Simulation summary

Experimentally, BiFeO3 (perovskite) has a saturation moment per atom of 0.01 μB (in a saturating field, 5 K, weak ferromagnetism of canted antiferromagnet, epitaxial film, SQUID magnetometry). rhombohedral BiFeO3 [R3c] (+1% uniaxial strain along [0001]) was studied in PBEsol (remark: not the ground state), where its net magnetization equals 0.64 μ_B/atom. hexagonal Sm₂O₃ [No. 164] (on the lattice of Nd2O3) was studied in HSE06, where its net magnetization equals 2.00 μ_B/atom. Within PBEsol0, trirutile CoTa₂O₆ (spins ferromagnetic) is found to have a net magnetization of 0.33 μ_B/atom. MnWF6 [R-3] (-0.8% biaxial strain in the (0001) plane) was studied in PW91, where its net magnetization equals 0.38 μ_B/atom. Fe3 Ga1 O6 [No. 146] was studied in r2SCAN+rVV10, where its net magnetization equals 0.50 μ_B/atom. Within PBEsol, Co4Al3Si [R3] is found to have a net magnetization of 0.00 μ_B/atom. W3Mo2CrN6 [C2/m] (+1.2% biaxial strain in the (001) plane) was studied in PBE, where its net magnetization equals 0.18 μ_B/atom. Sr2CuSbO6 [Fm-3m] was studied in r²SCAN, where its net magnetization equals 0.00 μ_B/atom. Within PBE, Al1 B1 Mn6 Sb1 [No. 174] (spins alternating (0001) planes) is found to have a net magnetization of 0.78 μ_B/atom. Within LDA, Al1 Cu1 N2 Rb1 [No. 115] is found to have a net magnetization of 0.16 μ_B/atom. Within PBE, a 2D form of Cl2 Ni1 O2 Sn1 (+1.5% uniaxial strain along a shortest lattice vector) (remark: doubtful: the k-mesh, or the interpolation on it, may be too coarse) is found to have a net magnetization of 0.34 μ_B/atom. Within optB86b-vdW, Ti6AgAu [I4/mmm] (remark: doubtful) is found to have a net magnetization of 0.10 μ_B/atom. Co6 Ta1 Ti2 [No. 21] was studied in revTPSS, where its net magnetization equals 0.40 μ_B/atom. Within PBEsol, Co3 Fe2 Ni3 [No. 99] (+3% biaxial strain in the (110) plane) is found to have a net magnetization of 1.50 μ_B/atom. Within r²SCAN, rock-salt HoAs (remark: not the ground state) is found to have a net magnetization of 2.00 μ_B/atom. Within PBE, Al1 Fe2 Hf1 Sb1 [No. 99] is found to have a net magnetization of 0.00 μ_B/atom. Al5 Co3 Ni2 [No. 187] (on the lattice of Ru2Co3Al5) was studied in PBE, where its net magnetization equals 0.56 μ_B/atom. Within PBE+U, Gd4 Ir1 Ni6 Si6 [No. 229] is found to have a net magnetization of 1.73 μ_B/atom. Co2Au [P63/mmc] (at 6 GPa) was studied in WC, where its net magnetization equals 1.16 μ_B/atom. Within r²SCAN, Mn1 O1 Pd1 Se1 [No. 8] is found to have a net magnetization of 0.00 μ_B/atom. A 2D form of Re1 S3 Se3 W2 was studied in PBE, where its net magnetization equals 0.07 μ_B/atom. Fe1 H1 Se2 [No. 58] (+1.5% biaxial strain in the (100) plane) was studied in PBEsol, where its net magnetization equals 0.20 μ_B/atom. Within PBE, Pd1 Ru1 Si1 [No. 189] (+1% biaxial strain in the (0001) plane) is found to have a net magnetization of 0.00 μ_B/atom. Fe3 Mn1 [No. 12] was studied in r²SCAN, where its net magnetization equals 0.00 μ_B/atom. Co1 Cu2 S4 Sn1 [No. 42] (+1% uniaxial strain along [001]) was studied in PBEsol, where its net magnetization equals 0.00 μ_B/atom. Within revPBE, Mn2 Te4 Zn1 [No. 227] is found to have a net magnetization of 1.13 μ_B/atom. In experiments on Fe (Im-3m), the saturation moment per atom is 2.22 μB (magnetization). bcc Fe [No. 229] was studied in PBE, where its net magnetization equals 2.21 μ_B/atom. Within SCAN, As1 Cs1 Fe2 Si1 [No. 107] (spins alternating (100) planes) is found to have a net magnetization of 0.00 μ_B/atom. Within LDA, Cs4V2S5 [Cm] is found to have a net magnetization of 0.36 μ_B/atom. Within r²SCAN, Ca2 O6 Ti1 V1 [No. 123] (at 4.5 GPa) (remark: doubtful) is found to have a net magnetization of 0.10 μ_B/atom. Ca3BiVO7 [I4mm] was studied in PBE, where its net magnetization equals 0.08 μ_B/atom. CsCrP2Se7 [C2] (at 2 GPa) was studied in revPBE, where its net magnetization equals 0.27 μ_B/atom.